## BaSrMg2 [Cm], (010) surface, 6.1 Å film
GGA-PBE results
calculated band gap: 0.00 eV

## rhombohedral graphite (C) [R-3m], B substituting for C, 1 in 32
MACE-MPA-0 (machine-learned potential) results
remark: doubtful: it includes the strain energy of another functional's geometry
ΔE_sub: 0.63 eV

## (11-20)-oriented CoCu surface [R-3m], 7.4 Å film
GGA-PBEsol results
mean nearest-neighbour (NN) spacing: 2.366 Å
z_max − z_min of the slab's atomic positions: 6.130 Å
min. internuclear distance: 2.291 Å

## indium monotelluride [P63/mmc], ultrathin sheet, 1 layer
PBEsol+D3 results
ionisation energy: 5.26 eV

## titanium diselenide, scandium substitutional on titanium (Sc_Ti) in a sheet, 25% Sc
LDA+SOC results
remark: doubtful
work function φ: 6.15 eV

## (010)-oriented ordered Hf0.5Ti0.5Si surface [P21/m], 5.5 Å film
GGA-PBEsol results
work function φ: 4.04 eV

## Pt [Fm-3m], (111) surface, 16.0 Å film
GGA-PBE results
DOS within ~0.2 eV of E_F: 1.967 states/eV per atom

## ordered Sn0.5Ge0.5O2 [P2]
WC results
remark: doubtful: it includes the strain energy of another functional's geometry
ΔE_f: -1.48 eV/atom

## TiWAl4 [Amm2], hafnium substitutional on titanium (Hf_Ti), 25% Hf
GGA-PBEsol results
DOS within ~0.4 eV of E_F: 0.558 states/eV per atom

## TiMo3N4 [P-3m1]
PET-OMAD-S (machine-learned potential) results
ΔE_f: -0.92 eV/atom

## Ta2TiC3 [P-3m1], boron substitutional on carbon (B_C) (next to 6 Ta), 1 in 12
MACE-MPA-0 (machine-learned potential) results
ΔE_sub: -0.02 eV

## ordered Ga0.25Al0.75P [Cc], carbon substitutional on phosphorus (C_P) (site 2 of 4), 12.5% C
r2SCAN meta-GGA results
a-axis length: 13.07 Å
b-axis length: 7.575 Å
c: 6.573 Å
average bond length at the dopant site (4 nearest neighbors): 2.017 Å
atomic volume change ΔΩ/Ω_0: -6.045 %

## manganese aluminum germanide, film, in (001) orientation,, about 12 Å thick
GGA-PBEsol results
work function φ: 4.62 eV

## WMoS2Te2 [Pm], ultrathin sheet, 2 layers
DFT-LDA results
work function φ: 5.14 eV

## SnSi5C6 [P31m], phosphorus substitutional on carbon (P_C) (site 2 of 3), 1 in 18
r2SCAN meta-GGA results
a-axis length: 5.523 Å
c: 5.230 Å
average bond length at the dopant site (4 nearest neighbors): 2.201 Å
atomic volume change ΔΩ/Ω_0: 3.384 %

## In2Ga3As2N3 [C2]
PET-MAD-S 1.6 (machine-learned potential) results
cell volume per atom: 17.0 Å^3/atom

## WMoS2Se2 [Cm], ultrathin sheet, 2 layers
GGA-PBEsol results
remark: doubtful
ionisation energy: 5.25 eV

## SnSi2CGe2 [P3m1], neutral silicon vacancy (V_Si) (next to 4 Ge), 24-atom cell
GGA-PBEsol results
calculated gap between the highest occupied and lowest unoccupied levels: 0.000 eV

## GeSiO4 [P21], (001) surface, 21.1 Å film
PBE+D3(BJ) results
ionisation energy: 8.03 eV

## ordered In0.5Ga0.5Sb [P3m1], tin substitutional on antimony (Sn_Sb) (next to 1 Ga and 3 In), 25% Sn
GGA-PBE results
a-axis length: 4.476 Å
c: 7.648 Å
average bond length at the dopant site (4 nearest neighbors): 2.836 Å
atomic volume change ΔΩ/Ω_0: -0.265 %

## (110)-oriented Ni2Cu3Al5 surface [P4/mmm], 4.2 Å film
GGA-PBE results
DOS within ~0.2 eV of E_F: 0.383 states/eV per atom

## Ba2SrTi3O9 [P4mm], chlorine substitutional on oxygen (Cl_O) (site 6 of 6), 5.56% Cl
GGA-PBE results
calculated widest gap in the density of states around E_F: 1.872 eV
calculated gap between the highest occupied and lowest unoccupied levels: 0.000 eV

## LiNbO3-type MgTiO3 [R3c]
MACE-MPA-0 (machine-learned potential) results
elastic stiffness constant C44: 63.31 GPa
max. Γ phonon freq. (computed cell): 786.6 cm-1
Hill-averaged Poisson ratio: 0.290
longitudinal acoustic velocity (polycrystalline average): 8.244 km/s
S-wave velocity of the polycrystalline material: 4.483 km/s
Θ_D (elastic): 677.9 K
measured: MgTiO3 (R-3): Debye temperature 687 K (from elastic constants, from the density and sound velocities measured by Liebermann); MgTiO3 (ilmenite structure, R-3): longitudinal speed of sound 8.38 km/s (polycrystal), transverse speed of sound 4.49 km/s (polycrystal)

## (110)-oriented Ti2SnN3Br surface [P4/mmm], 4.3 Å film
GGA-PBE results
CBM depth below vacuum: 4.57 eV

## Ta2W3 [Fmmm]
GGA-PBEsol results
a-axis length: 3.177 Å
b-axis length: 4.554 Å
c: 22.59 Å
ρ: 18.57 g/cm³
mean nearest-neighbour (NN) spacing: 2.730 Å
min. internuclear distance: 2.703 Å

## (11-20)-oriented AgAl surface [P-6m2], 8.9 Å film
EAM (force field) results
specific surface energy: 1.12 J m-2

## CoGa2O4 [Fd-3m], neutral Ga vacancy, 28-atom cell
r2SCAN meta-GGA results
remark: doubtful
cell spin magnetic moment: 0.019 μ_B
largest atomic spin magnetic moment: 2.919 μ_B

## MgZnO2 [P4/mmm], (110) surface, 6.4 Å film
DFT-LDA results
calculated band gap: 1.14 eV
measured: MgZnO2 (alloy, P63mc): band gap 4.5 eV (film)

## rubidium niobate [P4mm]
SCAN results
calculated band gap: 2.01 eV

## La2CuAl7 [P4mm], Ba substituting for La (next to 16 Al), 10% Ba
GGA-PBEsol results
DOS within ~0.4 eV of E_F: 0.344 states/eV per atom

## rucklidgeite (PbBi2Te4) [R-3m], sheet, 2 layers
r2SCAN+rVV10 results
ionisation energy: 5.18 eV

## (001)-oriented rock-salt tin arsenide surface [Fm-3m], 11.4 Å film
GGA-PBEsol results
mean nearest-neighbour (NN) spacing: 2.770 Å
z_max − z_min of the slab's atomic positions: 9.059 Å
min. internuclear distance: 2.749 Å